First-principles data

We ran r2SCAN meta-GGA on NbRuCo (P6<sub>3</sub>/mmc) and found that its V/N is 13.6 Å^3/atom.

We ran GGA-PBEsol on C15 ScAl2 (Fd-3m) and found that its V/N is 17.8 Å^3/atom.

We ran MEAM (force field) on Mn<sub>3</sub>Co (Pmmn) and found that its V/N is 11.9 Å^3/atom.

We ran HSE06 hybrid DFT on rock-salt ZrC (Fm-3m) and found that its V/N is 12.9 Å^3/atom. Experimentally, it has a volume of 12.98 Å³/atom (298 K, diffraction).

We ran PET-MAD-S 1.6 (machine-learned potential) on Hf<sub>6</sub>GeBi<sub>2</sub> (P-6) and found that its V/N is 22.0 Å^3/atom.

We ran SG4 on PbMgSeTe (P6<sub>3</sub>mc) and found that its V/N is 31.0 Å^3/atom.

We ran HSE06 hybrid DFT on LaPtGe<sub>2</sub> (Cmcm) and found that its V/N is 21.0 Å^3/atom.

We ran DFT-LDA on cubic Laves phase lanthanum dialuminide (Fd-3m) and found that its V/N is 21.3 Å^3/atom.